Simulation summary

Calculations on TaSe2 (R-3m, #166) ((0001) biaxial strain, ε = +3%) with rVV10 (remark: without LO-TO splitting) yield a highest phonon wavenumber at q = 0 (without LO–TO splitting) of 237 cm^-1.
Calculations on SrMg2TeO6 (R-3) with GW (G0W0 from HSE06) yield a calculated band gap of 6.2 eV.
Calculations on BaTiP2 (R-3m, #166) with HSE06 hybrid DFT yield a formation energy of -1.1 eV per atom.
With GAM, we obtain for PbTe (P6_3/mmc, #194) (+1.6% strain applied along the [11-20] axis) a mean atomic volume of 40 Å³ per atom. Experimentally, unstrained PbTe (Fm-3m) has a volume of 33.61 Å³/atom (298 K, diffraction).
Calculations on RbBa2TaO5 (Immm, #71) ((010) biaxial strain, ε = +1.6%) with evGW0@PBEsol yield a calculated band gap of 4.7 eV.
Calculations on ScHgZnAl (F-43m, #216) (in the unit cell of ScAgZnAl) with PET-OMAD-S (machine-learned potential) yield a lowest optical phonon frequency at Γ (imaginary shown as negative) of 127.7 cm^-1.
With RPA@PBEsol, we obtain for CrAlH6 (R-3) (remark: doubtful: it includes the strain energy of another functional's geometry) a formation energy of 0.1 eV per atom.
With r2SCAN+D3(BJ)-ATM, we obtain for K2OsO2Br4 (I4/mmm, #139) a formation energy of -1.4 eV per atom.
Calculations on CsZnSb (P63/mmc) with SevenNet-0+D3(BJ) (machine-learned potential) yield a mean atomic volume of 35 Å³ per atom.
Calculations on Ru2W3C2N3 (P-6m2, #187) with r2SCAN meta-GGA yield a theoretical density of 13.37 g/cm³, an average nearest-neighbour interatomic distance of 2.154 Å, a cell parameter a of 2.892 Å, a lattice constant c of 14.05 Å and a mean bond length between the Ru site and its 6 nearest neighbours of 2.195 Å.
Calculations on ordered Rb1.5K0.5Se (P-4m2, #115) with DFT (PBEsol) yield a ΘD (elastic) of 147.9 K.
With HSEsol, we obtain for SbBN2 (P-4m2, #115) a calculated band gap of 0.0 eV.
Calculations on RbNaAsH (P3m1, #156) with AK13 yield an electron effective mass m* of 0.82 m_0.
With DFT (PBEsol), we obtain for ordered BeHg0.5Zn0.5S2 (P3m1, #156) a C13 of 48.98 GPa, a C33 of 190.4 GPa, a C44 of 28.42 GPa, a Hill-averaged Poisson ratio of 0.306, a vL (polycrystal) of 5.088 km s⁻¹ and a polycrystalline shear wave velocity of 2.692 km s⁻¹.
Calculations on ordered SnCd2Se0.5Te2.5 (P3m1, #156) with r2SCAN meta-GGA yield a G_VRH of 23.31 GPa, a Hill-averaged Young's modulus of 60.83 GPa, a C11 of 82.03 GPa, a C12 of 37.09 GPa, a C13 of 37.52 GPa and a C33 of 79.46 GPa.
Calculations on ordered Ga0.6Al0.4P (Imm2, #44) with DD-RSH-CAM yield a calculated band gap of 2.3 eV.